Calculated properties

compound; symmetry; system; experiment; theory; remark; volume per atom [Å3/atom]
tetragonal perovskite PTO; -; +1.2% [100] uniaxial strain; unstrained PbTiO3 (P4mm): volume = 12.66 Å³/atom (90 K, diffraction); PBE; -; 14.0
PdCo3GeSi3; Pm; -; -; SevenNet-l3i5 (machine-learned potential); doubtful: it relaxed to a cell whose proportions differ from the given one's by over 8%; 12.9